Task: estimate the DFT-r2SCAN result for Al substituting for Ge in Mn₃GeC (R-3m) (on 1 of 7 sublattice sites).
Answer: unit cell dimension a 5.692 angstrom, cell parameter along the c axis 6.961 angstrom, mean dopant–neighbour distance over the 12 closest atoms 2.804 angstrom and ΔV/V (per-atom volumes) -1.005 %

Task: estimate the DFT-r2SCAN result for As substituting for P (8-fold site) in MgY2Rh4P3 (C222) (1 in 9).
Answer: unit cell dimension a 5.545 angstrom, b-axis length 5.546 angstrom, cell parameter along the c axis 10.74 angstrom, mean dopant–neighbour distance over the 8 closest atoms 2.723 angstrom and ΔV/V (per-atom volumes) 0.831 %

Q: What does DFT-r2SCAN give for As substituting for Si in ZrCo₂Si₂ (I4/mmm) (on 1 of 10 sublattice sites)?
A: The unit cell dimension a is 3.721 angstrom, the cell parameter along the c axis is 9.656 angstrom, the mean dopant–neighbour distance over the 5 closest atoms is 2.303 angstrom and the ΔV/V (per-atom volumes) is 0.644 %.

Task: estimate the DFT-PBEsol result for a film with its surfaces parallel to the (110) planes of W₃GeSi₅ (film thickness ~9 Å).
Answer: unit cell dimension a 4.553 angstrom, b-axis length 23.64 angstrom, mean distance to the closest neighbouring atom 2.522 angstrom and out-of-plane distance between the outermost atoms 7.325 angstrom

Q: What does DFT-r2SCAN give for Pb substituting for Ta in SnTa₂ (I4/mmm) (on 1 of 18 sublattice sites)?
A: The unit cell dimension a is 3.562 angstrom, the cell parameter along the c axis is 9.126 angstrom, the mean dopant–neighbour distance over the 14 closest atoms is 3.170 angstrom and the ΔV/V (per-atom volumes) is 1.765 %.

Task: estimate the DFT-r2SCAN result for PdRb₂I₂Br₄ (I4/mmm).
Answer: unit cell dimension a 8.403 angstrom and cell parameter along the c axis 8.909 angstrom
In experiments on it, a = 8.409, c = 9.023 Å.

Q: What does DFT-r2SCAN give for Al₃BAs₄ (Cm)?
A: The unit cell dimension a is 12.82 angstrom, the b-axis length is 3.843 angstrom, the cell parameter along the c axis is 6.738 angstrom, the density is 3.970 g/cm^3, the mean distance to the closest neighbouring atom is 2.276 angstrom and the conventional-cell β is 99.49 °.

Task: estimate the DFT-r2SCAN result for Ga substituting for Zn (8-fold site) in Zn₃AuIr₂ (C2/m) (on 1 of 12 sublattice sites).
Answer: unit cell dimension a 4.239 angstrom, b-axis length 12.75 angstrom, cell parameter along the c axis 3.139 angstrom, mean dopant–neighbour distance over the 8 closest atoms 2.599 angstrom and ΔV/V (per-atom volumes) 0.431 %

Task: estimate the DFT-r2SCAN result for Ga substituting for Sn in kesterite-type SnZnCu₂Se₄ (on 1 of 4 sublattice sites).
Answer: unit cell dimension a 5.655 angstrom, cell parameter along the c axis 11.37 angstrom, mean dopant–neighbour distance over the 4 closest atoms 2.440 angstrom and ΔV/V (per-atom volumes) -1.686 %

Task: estimate the rVV10 result for Li substituting for Cu in AuCuF₅ (C2/c) (on 1 of 4 sublattice sites).
Answer: unit cell dimension a 7.027 angstrom, b-axis length 8.028 angstrom, cell parameter along the c axis 6.874 angstrom, mean dopant–neighbour distance over the 4 closest atoms 1.981 angstrom and ΔV/V (per-atom volumes) -0.578 %

Q: What does DFT-r2SCAN give for YCu4P2 (P42/mnm)?
A: The unit cell dimension a is 7.212 angstrom and the cell parameter along the c axis is 3.777 angstrom.

Task: estimate the DFT-r2SCAN result for S substituting for As (next to 1 Al and 3 Ga) in Al₂GaAs₃ (P3m1) (on 1 of 12 sublattice sites).
Answer: unit cell dimension a 4.022 angstrom, cell parameter along the c axis 9.750 angstrom, mean dopant–neighbour distance over the 4 closest atoms 2.467 angstrom and ΔV/V (per-atom volumes) -0.357 %

Task: estimate the DFT-r2SCAN result for Ga substituting for Pd in PdTe2 (P-3m1) (1 in 9).
Answer: unit cell dimension a 4.068 angstrom, cell parameter along the c axis 5.277 angstrom, mean dopant–neighbour distance over the 6 closest atoms 2.781 angstrom and ΔV/V (per-atom volumes) 0.982 %

Task: estimate the DFT-PBEsol result for ordered Ba₀.₅Ca₀.₅ZnSn (P-3m1).
Answer: unit cell dimension a 4.664 angstrom, cell parameter along the c axis 8.375 angstrom, density 5.742 g/cm^3, mean distance to the closest neighbouring atom 2.918 angstrom and minimum interatomic distance 2.714 angstrom

Task: estimate the DFT-PBEsol result for Ag substituting for Cd (site 3 of 4) in Zn₂Cd₄S₃Te₃ (P1) (on 1 of 8 sublattice sites).
Answer: unit cell dimension a 4.152 angstrom, b-axis length 7.460 angstrom, cell parameter along the c axis 11.20 angstrom, mean dopant–neighbour distance over the 4 closest atoms 2.554 angstrom and ΔV/V (per-atom volumes) -1.380 %

Q: What does DFT-PBEsol give for FeSrBa₂O₆ (I4/m)?
A: The unit cell dimension a is 5.898 angstrom and the cell parameter along the c axis is 8.362 angstrom.

Task: estimate the DFT-r2SCAN result for Hg substituting for Li in W₂YLiO₈ (P2/c) (on 1 of 4 sublattice sites).
Answer: unit cell dimension a 5.053 angstrom, b-axis length 5.884 angstrom, cell parameter along the c axis 11.02 angstrom, mean dopant–neighbour distance over the 4 closest atoms 2.379 angstrom and ΔV/V (per-atom volumes) 2.303 %

Task: estimate the DFT-r2SCAN result for Ge substituting for As (next to 4 Al) in ordered In₀.₂₅Al₀.₇₅As₀.₅Sb₀.₅ (P3m1) (on 1 of 8 sublattice sites).
Answer: unit cell dimension a 4.222 angstrom, cell parameter along the c axis 14.17 angstrom, mean dopant–neighbour distance over the 4 closest atoms 2.473 angstrom and ΔV/V (per-atom volumes) -0.174 %

Task: estimate the DFT-HSE06 result for Y4AlSiNO8 (P21/c).
Answer: unit cell dimension a 7.594 angstrom, b-axis length 10.38 angstrom, cell parameter along the c axis 10.84 angstrom and conventional-cell β 109.6 °
As measured, Y4AlSiNO8 (P21/c) has a = 7.449, b = 10.393, c = 11.056 Å (300 K, powder XRD, on the paper's own axes).

Task: estimate the DFT-r2SCAN result for CuFeCoGe2 (Pmma).
Answer: unit cell dimension a 4.904 angstrom, b-axis length 3.875 angstrom and cell parameter along the c axis 6.600 angstrom

Task: estimate the DFT-r2SCAN result for S substituting for Se in Hf₂Se₃ (R-3) (16.7% S-doped).
Answer: unit cell dimension a 6.419 angstrom, cell parameter along the c axis 18.77 angstrom, mean dopant–neighbour distance over the 4 closest atoms 2.571 angstrom and ΔV/V (per-atom volumes) -1.984 %

Q: What does DFT-HSE06 give for Au₂ZnF₈ (P2₁/c)?
A: The unit cell dimension a is 5.565 angstrom, the b-axis length is 5.881 angstrom and the cell parameter along the c axis is 11.04 angstrom.

Task: estimate the DFT-r2SCAN result for Bi substituting for Sn (next to 2 S and 4 Te) in Sn₃TiS₄Te₄ (C2) (on 1 of 6 sublattice sites).
Answer: unit cell dimension a 12.87 angstrom, b-axis length 7.840 angstrom, cell parameter along the c axis 7.882 angstrom, mean dopant–neighbour distance over the 6 closest atoms 3.004 angstrom and ΔV/V (per-atom volumes) 2.449 %

Task: estimate the DFT-r2SCAN result for Ni substituting for Si (4-fold site) in Pt₄MgCa₂Si₃ (P-4m2) (on 1 of 12 sublattice sites).
Answer: unit cell dimension a 4.151 angstrom, cell parameter along the c axis 10.40 angstrom, mean dopant–neighbour distance over the 4 closest atoms 2.697 angstrom and ΔV/V (per-atom volumes) -0.229 %

Q: What does DFT-HSE06 give for Al₃PO₇ (R3m)?
A: The unit cell dimension a is 7.705 angstrom and the cell parameter along the c axis is 6.497 angstrom.

Task: estimate the DFT-r2SCAN result for MoRh3Zn2 (P4/mmm).
Answer: unit cell dimension a 2.846 angstrom, cell parameter along the c axis 10.16 angstrom, density 10.81 g/cm^3, mean distance to the closest neighbouring atom 2.610 angstrom and minimum interatomic distance 2.575 angstrom

Task: estimate the DFT-PBEsol result for GaCoGe (P4/nmm).
Answer: unit cell dimension a 3.920 angstrom and cell parameter along the c axis 5.454 angstrom

Task: estimate the DFT-r2SCAN result for LaPtSn (P31m).
Answer: unit cell dimension a 7.693 angstrom and cell parameter along the c axis 4.200 angstrom

Q: What does DFT-r2SCAN give for Ba substituting for Sr in alpha-ThSi2-type SrSi₂ (on 1 of 10 sublattice sites)?
A: The unit cell dimension a is 4.471 angstrom, the cell parameter along the c axis is 13.86 angstrom, the mean dopant–neighbour distance over the 12 closest atoms is 3.354 angstrom and the ΔV/V (per-atom volumes) is 1.355 %.

Q: What does DFT-r2SCAN give for Zn substituting for In (next to 3 Cu, 6 In and 2 Ni) in In₃CuNi (P3m1) (on 1 of 18 sublattice sites)?
A: The unit cell dimension a is 4.435 angstrom, the cell parameter along the c axis is 5.281 angstrom, the mean dopant–neighbour distance over the 11 closest atoms is 2.873 angstrom and the ΔV/V (per-atom volumes) is -1.406 %.

Task: estimate the DFT-r2SCAN result for Ga substituting for Ge in Sr₂GeO₄ (Fddd) (on 1 of 4 sublattice sites).
Answer: unit cell dimension a 6.587 angstrom, b-axis length 10.56 angstrom, cell parameter along the c axis 12.99 angstrom, mean dopant–neighbour distance over the 4 closest atoms 1.844 angstrom and ΔV/V (per-atom volumes) 0.678 %

Q: What does DFT-r2SCAN give for As substituting for Sn (site 3 of 4) in Sn₉La₂Mg (P4/mmm) (on 1 of 18 sublattice sites)?
A: The unit cell dimension a is 4.719 angstrom, the cell parameter along the c axis is 14.36 angstrom, the mean dopant–neighbour distance over the 12 closest atoms is 3.381 angstrom and the ΔV/V (per-atom volumes) is -1.129 %.